Calculated properties

Compound, Symmetry, System, experimental value, Theory, Remark, Result
CrGaMn, "Fmm2, No. 42", -, -, WC, -, calculated VBM–CBM gap 0.00 eV
wurtzite GaP, "P6_3mc, No. 186", -, GaP (F-43m): volume 20.24 Å³/atom (diffraction), BEEF-vdW, -, atomic volume 21.0 Å^3/atom
Mo2RhTi2, "I4/mmm, No. 139", "Mn at the Mo position (Mn_Mo), 1 in 10", -, DFT (r2SCAN), -, cell parameter a 3.102 Å; unit-cell parameter c 15.67 Å; average bond length at the dopant site (8 nearest neighbors) 2.659 Å; relative change in mean atomic volume -1.273 %
Ge2IrPd, "Pmn2_1, No. 31", -, -, hybrid DFT (HSE06), -, DOS near EF (about ±0.2 eV) 0.122 states/eV per atom
Nb6Si5, "C2/c, No. 15", "neutral vacant Si site (Va_Si) (next to 8 Nb and 2 Si), 44-atom cell", -, DFT (r2SCAN), -, average nearest-neighbor outward relaxation at the defect site -0.015 Å; largest host-atom relaxation distance 0.135 Å
NiSnY, "P31m, No. 157", "neutral Sn antisite on the Ni site (Sn_Ni) (next to 6 Sn and 3 Y), 27-atom cell, from the pure elements", -, DFT (r2SCAN), -, E_form 2.28 eV
(100) Ge2HfNi2 surface, "I4/mmm, No. 139", 7.6 Å film, -, DFT (r2SCAN), -, surface energy per unit area 1.97 J/m^2
Ag6NbTaTe8, "P-4m2, No. 115", "Pb at the Ag position (Pb_Ag) (site 1 of 3), 1 in 12", -, DFT (r2SCAN), doubtful: two programs disagree under PBEsol, total magnetic moment per cell 1 μ_B
AlB2-type B2Zr, -, "La at the Zr position (La_Zr), 1 in 8", -, r2SCAN+SOC, -, ΔE_sub 4.12 eV
(11-20) IrLaNi2 surface, "R3m, No. 160", 4.2 Å film, -, DFT (PBEsol), -, calculated VBM–CBM gap 0.00 eV
(001) AuCsTe surface, "Pmma, No. 51", 14.5 Å film, -, hybrid DFT (HSE06), -, ionization energy 3.82 eV
delafossite CuInO2, "R-3m, No. 166", "W at the Cu position (W_Cu), 1 in 7", -, AM05, -, calculated occupied-unoccupied gap 0.000 eV